[LDA] tetragonal Pd2LaGe2 (I4/mmm), at 2 GPa: theoretical electronic band gap = 0.0 eV; vs measured: Pd2LaGe2 (I4/mmm) at ambient pressure: band gap = 0 eV (a metal, no gap)
[PET-MAD-S 1.6 (machine-learned potential)] monoclinic ordered Ga0.5In0.5N (Cm): ΔE_f = -0.4 eV atom⁻¹